With hybrid DFT (HSE06), we obtain for TaRuNiCu [Pmmm] (biaxial ε∥ = -1.6%, (001) plane) a theoretical E_gap of 0.00 eV.

Calculations on indium niobate [F-43m] (lattice fixed to that of YNbO4) with WC yield a theoretical E_gap of 3.76 eV.

Calculations on TaPt2 [I4/mmm] with hybrid DFT (HSE06) yield a theoretical E_gap of 0.00 eV.

Experiment gives BeTe (F-43m) at ambient pressure a band gap of 2.8 eV (indirect). With DD-r2SCANH, we obtain for wurtzite beryllium telluride (external pressure of 4 GPa) a theoretical E_gap of 3.04 eV.

Calculations on Ba2ZnIn [P4/mmm] with hybrid DFT (HSE06) yield a theoretical E_gap of 0.00 eV.

Calculations on LiH2N [P-421m] with r2SCAN+D3(BJ) yield a theoretical E_gap of 4.27 eV.

With rev-vdW-DF2, we obtain for In2NP [Pmn21] a theoretical E_gap of 0.00 eV.

With hybrid DFT (HSE06), we obtain for MgZn2Se3 [P3m1] a theoretical E_gap of 2.64 eV.

As measured, ZrAl (Cmcm) has a band gap of 0 eV (metallic, no gap). Calculations on ZrAl [P4/mmm] with hybrid DFT (HSE06) yield a theoretical E_gap of 0.00 eV.

Calculations on NbRu [Cmcm] with HISS+SOC yield a theoretical E_gap of 0.00 eV.

With hybrid DFT (HSE06), we obtain for WZrTi2N4 [Pmm2] a theoretical E_gap of 0.00 eV.

Calculations on Pb4Zn2S3Se3 [C2/m] (lattice fixed to that of Pb4Sn2S3Se3) with hybrid DFT (HSE06) yield a theoretical E_gap of 1.24 eV.

With hybrid DFT (HSE06), we obtain for Al2BP2As [I-4m2] (+2% [100] uniaxial strain) a theoretical E_gap of 1.36 eV.

With hybrid DFT (HSE06), we obtain for Fe2AlGe [Fm-3m] a theoretical E_gap of 0.00 eV.

Calculations on TiAgAl [P63/mmc] (lattice fixed to that of TiPdAl) with HISS yield a theoretical E_gap of 0.00 eV.

Measurements on Ne (Fm-3m) find a band gap of 21.48 eV. Calculations on Ne [Pm-3n] with r2SCAN+D3(BJ)-ATM+SOC yield a theoretical E_gap of 12.97 eV.

Calculations on In2GaAlAs4 [I-42m] (lattice fixed to that of In2GaAlSb4) with B1WC (remark: doubtful: the k-mesh, or the interpolation on it, may be too coarse) yield a theoretical E_gap of 0.29 eV.

Calculations on KAu [Cmcm] with DFT (r2SCAN) yield a theoretical E_gap of 0.27 eV.

Calculations on MgCd3S4 [P-43m] with PBEsol+D3(BJ) yield a theoretical E_gap of 1.65 eV.

With optB88-vdW, we obtain for YScIn2N4 [R-3m] (at 10 GPa) a theoretical E_gap of 1.99 eV.

With hybrid DFT (HSE06), we obtain for Mg2ZnAsClI2 [Pm] a theoretical E_gap of 2.86 eV.

With HISS+SOC, we obtain for NbMoS4 [Pm] a theoretical E_gap of 0.00 eV.

With r2SCAN+SOC, we obtain for LaLi5F8 [I-4m2] a theoretical E_gap of 7.64 eV.

Calculations on LuAgSSe [R-3m] (+3% biaxial strain in the (11-20) plane, other dimensions held) with hybrid DFT (HSE06) yield a theoretical E_gap of 2.12 eV.